Al₄P₃As [R3m, No. 160] | PET-MAD-S 1.6 (machine-learned potential) | volume per atom 21.1 A^3/atom
AlInO₃ [R3m, No. 160], +2.4% biaxial strain parallel to (0001) | GGA-PBE | volume per atom 11.6 A^3/atom
rock-salt PbS, +3% biaxial strain parallel to (111) | PW91 | volume per atom 27.7 A^3/atom; vs measured: unstrained PbS (Fm-3m): volume = 25.91 Å³/atom (150 K, diffraction)
zinc-blende ZnSe | optB88-vdW | volume per atom 24.1 A^3/atom; vs measured: volume = 22.76 Å³/atom (diffraction)
sphalerite ZnTe | RPBE | volume per atom 30.9 A^3/atom; vs measured: volume = 28.22 Å³/atom (diffraction)
La₂O₂Te [I4/mmm, No. 139], +4.5% biaxial strain parallel to (001) | GGA-PBEsol | volume per atom 22.7 A^3/atom; vs measured: unstrained La2O2Te (I4/mmm): volume = 22.13 Å³/atom (diffraction)
AlAg₂Li [Fm3̄m, No. 225] | DFT-LDA | volume per atom 14.7 A^3/atom; vs measured: volume = 15.74 Å³/atom (diffraction)
wurtzite MgTe | rSCAN | volume per atom 33.8 A^3/atom; vs measured: volume = 33.00 Å³/atom (diffraction)
tiemannite (HgSe) | revPBE+D3 | volume per atom 28.2 A^3/atom; vs measured: volume = 27.98 Å³/atom (diffraction)
HgZnS2 [P63mc] | PET-OMat-S (machine-learned potential) | volume per atom 23.4 A^3/atom
β1-Ni₃Si, under uniaxial strain of -0.8% in the [111] direction | GFN1-xTB (tight binding) | volume per atom 12.6 A^3/atom
fcc Al, under uniaxial strain of -2% in the [001] direction | vdW-DF | volume per atom 17.0 A^3/atom; vs measured: unstrained Al (Fm-3m): volume = 16.41 Å³/atom (diffraction)
α-Sn [Fd3̄m, No. 227], +0.5% biaxial strain parallel to (001) | PET-OMAD-S (machine-learned potential) | volume per atom 34.9 A^3/atom; vs measured: unstrained Sn (Fd-3m): volume = 34.19 Å³/atom (diffraction)
InScN₂ [P4/mmm, No. 123], superlattice, 1/1 stacking | GGA-PBEsol | volume per atom 11.9 A^3/atom
Al₃PSb₂ [Imm2, No. 44] | DFT-LDA | volume per atom 25.3 A^3/atom
zinc-blende ZnO, under uniaxial strain of -1.2% in the [110] direction | GGA-PBE | volume per atom 12.4 A^3/atom; vs measured: unstrained ZnO (P63mc): volume = 11.90 Å³/atom (293 K, diffraction)